Computed values

[DFT-PBEsol] cubic Laves phase Mo2Zr, (001) in-plane biaxial strain of +2.4%: electronic density of states near the Fermi level (within about 0.2 eV) = 0.573 states/eV per atom, unscreened plasma energy averaged over polarisation directions = 5.006 eV, intraband plasma energy for polarisation parallel to the basal plane = 5.055 eV, Drude plasma energy ħω_p along the c axis = 4.906 eV, direction-averaged ρλ = 11.71 10⁻¹⁶ Ω m², in-plane ρ0 × λ (⊥ c) = 11.54 10⁻¹⁶ Ω m²
[DFT (LDA)] cubic CMgNi3 (space group Pm-3m, cubic): electronic density of states near the Fermi level (within about 0.2 eV) = 0.841 states/eV per atom
[AM05] A15 Mo3Si: electronic density of states near the Fermi level (within about 0.2 eV) = 0.490 states/eV per atom
[WC] trigonal AgCuRu (space group P3m1, trigonal), same cell size and shape as AgCuAl: electronic density of states near the Fermi level (within about 0.2 eV) = 1.047 states/eV per atom, mean Fermi speed = 3.669 10⁵ m/s
[DFT-PBEsol] cubic AuIr (space group Pm-3m, cubic): electronic density of states near the Fermi level (within about 0.2 eV) = 1.512 states/eV per atom, mean Fermi speed = 3.736 10⁵ m/s
[vdW-DF-C09] hexagonal AuLaSn (space group P63mc, hexagonal) (remark: doubtful): electronic density of states near the Fermi level (within about 0.2 eV) = 0.125 states/eV per atom
[DFT-r2SCAN] MoVN2 (space group P-6m2): electronic density of states near the Fermi level (within about 0.2 eV) = 0.416 states/eV per atom, mean Fermi speed = 3.648 10⁵ m/s, unscreened plasma energy averaged over polarisation directions = 4.313 eV, intraband plasma energy for polarisation parallel to the basal plane = 5.208 eV, Drude plasma energy ħω_p along the c axis = 1.241 eV, direction-averaged ρλ = 11.75 10⁻¹⁶ Ω m²
[DFT-PBEsol] tetragonal AsNbSi (space group P4/nmm, tetragonal), (001) in-plane biaxial strain of -1%: electronic density of states near the Fermi level (within about 0.2 eV) = 0.214 states/eV per atom, unscreened plasma energy averaged over polarisation directions = 2.087 eV, intraband plasma energy for polarisation parallel to the basal plane = 2.197 eV, Drude plasma energy ħω_p along the c axis = 1.847 eV, direction-averaged ρλ = 48.12 10⁻¹⁶ Ω m², in-plane ρ0 × λ (⊥ c) = 42.11 10⁻¹⁶ Ω m²
[DFT-r2SCAN] trigonal CNbTa (space group P3m1, trigonal): electronic density of states near the Fermi level (within about 0.2 eV) = 0.244 states/eV per atom, mean Fermi speed = 4.094 10⁵ m/s, G_VRH = 131.4 GPa, Young's modulus E in the Hill approximation = 336.0 GPa, c11 = 461.2 GPa, c12 = 161.0 GPa
[DFT-PBE] CaGa (space group Cmcm): electronic density of states near the Fermi level (within about 0.2 eV) = 0.476 states/eV per atom, mean Fermi speed = 5.488 10⁵ m/s
[DFT (LDA)] B1 AsLa: electronic density of states near the Fermi level (within about 0.2 eV) = 0.118 states/eV per atom
[DFT-PBEsol] WC-type MoP, uniaxial strain ∥ [1-100]: -1.5%: electronic density of states near the Fermi level (within about 0.2 eV) = 0.375 states/eV per atom, mean Fermi speed = 6.414 10⁵ m/s, unscreened plasma energy averaged over polarisation directions = 5.612 eV, direction-averaged ρλ = 10.99 10⁻¹⁶ Ω m², E_strain = 2.983 meV/atom, σ (uniaxial, tension positive) = -4.480 GPa
[DFT (LDA)] TiCoCu2 (space group P4mm) (remark: doubtful): electronic density of states near the Fermi level (within about 0.2 eV) = 0.534 states/eV per atom
[DFT-r2SCAN] cubic Al (space group Fm-3m, cubic): electronic density of states near the Fermi level (within about 0.2 eV) = 0.357 states/eV per atom, mean Fermi speed = 15.30 10⁵ m/s, unscreened plasma energy averaged over polarisation directions = 12.34 eV, direction-averaged ρλ = 5.354 10⁻¹⁶ Ω m² [experiment: plasma energy 12.5 eV (298 K, intraband Drude strength, optical), product of resistivity and mean free path 7.6 10⁻¹⁶ Ω m² (single crystal, by Fuchs' model, residual resistivity against thickness)]
[DFT-PBEsol] rocksalt CNb (space group Fm-3m, cubic), uniaxial strain ∥ [110]: -1.2%: electronic density of states near the Fermi level (within about 0.2 eV) = 0.358 states/eV per atom, mean Fermi speed = 8.155 10⁵ m/s, unscreened plasma energy averaged over polarisation directions = 7.631 eV, direction-averaged ρλ = 7.003 10⁻¹⁶ Ω m², E_strain = 2.500 meV/atom, σ (uniaxial, tension positive) = -6.043 GPa
[DFT-PBE] L12 Al3Sc (space group Pm-3m, cubic), P = 5 GPa: electronic density of states near the Fermi level (within about 0.2 eV) = 0.302 states/eV per atom, mean Fermi speed = 7.794 10⁵ m/s
[DFT-PBE] Ge2SiC (space group P-4m2), -2% uniaxial strain along [001]: electronic density of states near the Fermi level (within about 0.2 eV) = 0.051 states/eV per atom
[DFT (LDA)] L10 AlTi, P = 4 GPa: electronic density of states near the Fermi level (within about 0.2 eV) = 0.886 states/eV per atom, mean Fermi speed = 3.748 10⁵ m/s
[DFT-r2SCAN] β-Sn (space group I41/amd, tetragonal), (001) in-plane biaxial strain of -1%: electronic density of states near the Fermi level (within about 0.2 eV) = 0.431 states/eV per atom, mean Fermi speed = 13.40 10⁵ m/s, unscreened plasma energy averaged over polarisation directions = 9.049 eV, intraband plasma energy for polarisation parallel to the basal plane = 9.282 eV, Drude plasma energy ħω_p along the c axis = 8.564 eV, direction-averaged ρλ = 8.674 10⁻¹⁶ Ω m²
[DFT (LDA)] tetragonal CaP2Rh2 (space group I4/mmm, tetragonal), same cell size and shape as KRh2P2: electronic density of states near the Fermi level (within about 0.2 eV) = 0.501 states/eV per atom
[DFT (LDA)] tetragonal MoRuTi2 (space group P4/mmm, tetragonal): electronic density of states near the Fermi level (within about 0.2 eV) = 0.770 states/eV per atom, mean Fermi speed = 4.930 10⁵ m/s
[DFT-r2SCAN] tetragonal Al4Sr (space group I4/mmm, tetragonal): electronic density of states near the Fermi level (within about 0.2 eV) = 0.225 states/eV per atom
[DFT-PBE] D022 Al3V, uniaxial strain ∥ [110]: +1.5% (remark: doubtful): electronic density of states near the Fermi level (within about 0.2 eV) = 0.204 states/eV per atom
[rVV10] Li (space group Fm-3m): electronic density of states near the Fermi level (within about 0.2 eV) = 0.494 states/eV per atom, mean Fermi speed = 7.909 10⁵ m/s, G_VRH = 5.89 GPa, Young's modulus E in the Hill approximation = 15.58 GPa, c11 = 17.09 GPa, c12 = 13.30 GPa [experiment: Li (Im-3m): shear modulus 4.22 GPa; Li (bcc, Im-3m): Young's modulus 11.7 GPa]
[SCAN] ZrMoC2 (space group P-6m2): electronic density of states near the Fermi level (within about 0.2 eV) = 0.161 states/eV per atom, mean Fermi speed = 4.823 10⁵ m/s
[DFT-r2SCAN] tetragonal Ru2Si2Y (space group I4/mmm, tetragonal): electronic density of states near the Fermi level (within about 0.2 eV) = 0.446 states/eV per atom, unscreened plasma energy averaged over polarisation directions = 4.679 eV, intraband plasma energy for polarisation parallel to the basal plane = 4.209 eV, Drude plasma energy ħω_p along the c axis = 5.501 eV, direction-averaged ρλ = 13.50 10⁻¹⁶ Ω m², in-plane ρ0 × λ (⊥ c) = 16.37 10⁻¹⁶ Ω m²
[DFT-r2SCAN] hexagonal CInTi2 (space group P63/mmc, hexagonal), P = 10 GPa: electronic density of states near the Fermi level (within about 0.2 eV) = 0.281 states/eV per atom
[DFT-PBEsol] MoSi2-type Ni2Ta: electronic density of states near the Fermi level (within about 0.2 eV) = 0.443 states/eV per atom, mean Fermi speed = 4.163 10⁵ m/s, G_VRH = 81.30 GPa, Young's modulus E in the Hill approximation = 218.8 GPa, c11 = 292.9 GPa, c12 = 243.8 GPa
[RPBE] TiMoN (space group P3m1): electronic density of states near the Fermi level (within about 0.2 eV) = 0.401 states/eV per atom, mean Fermi speed = 4.917 10⁵ m/s, unscreened plasma energy averaged over polarisation directions = 4.871 eV, intraband plasma energy for polarisation parallel to the basal plane = 4.763 eV, Drude plasma energy ħω_p along the c axis = 5.079 eV, direction-averaged ρλ = 11.40 10⁻¹⁶ Ω m²
[DFT-PBEsol] orthorhombic IrNb (space group Pmma, orthorhombic): electronic density of states near the Fermi level (within about 0.2 eV) = 0.964 states/eV per atom, mean Fermi speed = 4.242 10⁵ m/s
[DFT-PBE] body-centered cubic Ta: electronic density of states near the Fermi level (within about 0.2 eV) = 1.352 states/eV per atom, mean Fermi speed = 5.867 10⁵ m/s, unscreened plasma energy averaged over polarisation directions = 8.723 eV, direction-averaged ρλ = 4.281 10⁻¹⁶ Ω m² [experiment: plasma energy 6.2 eV]
[DFT-r2SCAN] hexagonal close-packed Re: electronic density of states near the Fermi level (within about 0.2 eV) = 0.743 states/eV per atom, unscreened plasma energy averaged over polarisation directions = 7.658 eV, intraband plasma energy for polarisation parallel to the basal plane = 6.992 eV, Drude plasma energy ħω_p along the c axis = 8.841 eV, direction-averaged ρλ = 6.092 10⁻¹⁶ Ω m², in-plane ρ0 × λ (⊥ c) = 7.306 10⁻¹⁶ Ω m²